DFT results

tausonite (SrTiO3), +2% uniaxial strain along [110]
functional: PW91
electron effective mass m*: 0.58 mₑ
experimental value: SrTiO3 (Pm-3m): electron mass 1.8 mₑ (roughly, a density-of-states mass, at light doping, below 9 K, from the electronic specific heat, on Nb-doped single crystals)

LaYO3 (space group P3m1)
functional: HSE06@PBE
remark: doubtful
computed minimum direct band gap: 5.917 eV

ordered Na0.5K0.5NbO3 (space group R3, #146)
functional: GGA-PBEsol
remark: doubtful
harmonic average of the effective mass of holes over crystal directions: 1.835 mₑ

In3GaS4, sheet
functional: GGA-PBEsol
remark: doubtful
electron affinity: 4.53 eV

MnSb2Se4 (space group C2/m, #12), no spin
functional: LDA
remark: doubtful: it includes the strain energy of another functional's geometry
E − EFM (FM-initialized reference): 792.3 meV per Mn atom

HfSc3N4 (space group Pm-3m, #221), +3% uniaxial strain along [001]
functional: r²SCAN
electronic density of states near the Fermi level (within about 0.2 eV): 0.142 states/eV per atom
total energy per atom referenced to zero strain: 11.85 meV per atom
σ (uniaxial, tension positive): 10.73 GPa

Th3Ge2 (space group P4/mbm, #127), -2.25% biaxial strain in the (001) plane
functional: r²SCAN
volume per atom: 26.0 A^3/atom
experimental value: unstrained Th3Ge2 (P4/mbm): volume 26.51 Å³/atom (diffraction)

GeSi2N4 (space group Pm, #6), -1.6% uniaxial strain along [001]
functional: SevenNet-0+D3(BJ) (machine-learned potential)
total energy per atom referenced to zero strain: 2.178 meV per atom
σ (uniaxial, tension positive): -3.926 GPa

Mn2AlB2 MAB phase, +1% uniaxial strain along [100], other dimensions held
functional: GGA-PBE
computed electronic band gap: 0.00 eV
experimental value: unstrained Mn2AlB2 (Cmmm): band gap 0 eV (metallic, no gap)

MnSe2 (space group Pa-3, #205)
functional: MACE-MPA-0 (machine-learned potential)
volume per atom: 18.9 A^3/atom

FePtPdNi (space group Cmmm, #65), +1.5% biaxial strain in the (001) plane, other dimensions held
functional: GGA-PBE
net magnetization: 1.07 μB/atom

Pb2WTeO8 (space group I-4, #82), on the lattice of Ba2WTeO8
functional: r²SCAN
harmonic average of the effective mass of holes over crystal directions: 1.745 mₑ